Computed values

Ca₃O₇Ti₂ (No. 36)
functional: HSE06
calculated direct gap Eg^dir: 4.11 eV
calculated Eg (with SOC): 4.06 eV
measured: band gap 3.94 eV (single crystal, 300 K, optical absorption)